First-principles data

According to PET-OMat-S (machine-learned potential), tetragonal SrSnO3 [I4/mcm] (at 2.5 GPa) has a volume of 14 Å³/atom. Experimentally, SrSnO3 (Pnma) at ambient pressure has a volume of 13.07 Å³/atom (diffraction). At the SevenNet-0 (machine-learned potential) level, CuAsTe2 [R-3m] shows a volume of 23 Å³/atom. According to PBE+D3(BJ), HfSnSe4 [P2/m] has a mean distance from the Sn site to its 6 nearest neighbours of 2.736 Å. According to rSCAN, Zr6NiTe2 [P-62m] has a volume of 21 Å³/atom.